Bi3SbAs2 (P3m1)
functional: r2SCAN
formation energy: -0.01 eV/atom

monoclinic Ag2SiO3 (P21/c, no. 14)
functional: r2SCAN
lattice thermal conductivity in its best direction at 300 K by the Boltzmann equation in r2SCAN: 1.92 W/(m K)

cubic Cu3In7 (Im-3m, no. 229)
functional: r2SCAN, for the best-conducting or the mean polarisation
energy of the lowest plasmon for the best-conducting or the mean polarisation: 11.75 eV

trigonal SrMgZnN2 (P-3m1, no. 164)
functional: r2SCAN
calculated band gap: 1.31 eV

orthorhombic Ca3IrN3 (Cmcm, no. 63)
functional: r2SCAN
formation energy: -0.83 eV/atom

rhombohedral K3Zn7TlSn6Sb10 (R3c, no. 161), temperature: 300
functional: r2SCAN
lattice thermal conductivity along c at 300 K by the Boltzmann equation in r2SCAN: 0.31 W/(m K)

CrF2 (P42/mnm)
functional: HSE06
volume: 14.3 Å³/atom
experiment: CrF2 (P21/c): volume 12.96 Å³/atom (diffraction)

triclinic HfTiNb2O6N2 (P-1, no. 2)
functional: r2SCAN
volume: 10.7 Å³/atom

orthorhombic BaCuScTeS2 (Cmcm, no. 63)
functional: r2SCAN
volume: 25.4 Å³/atom

K2CuAl3Te6 (C2/c)
functional: r2SCAN
density: 4.13 g/cm³
energy above competing phases: -2 meV/atom
cohesive energy: 3.29 eV/atom

MgHfO3 (R3c)
functional: HSE06
calculated band gap: 6.93 eV

monoclinic Cu3AsSe3S (Cm, no. 8)
functional: Meep, on r2SCAN
wire-grid extinction ratio at 365 nm: 19.1 dB
wire-grid transmittance at 365 nm: 67 %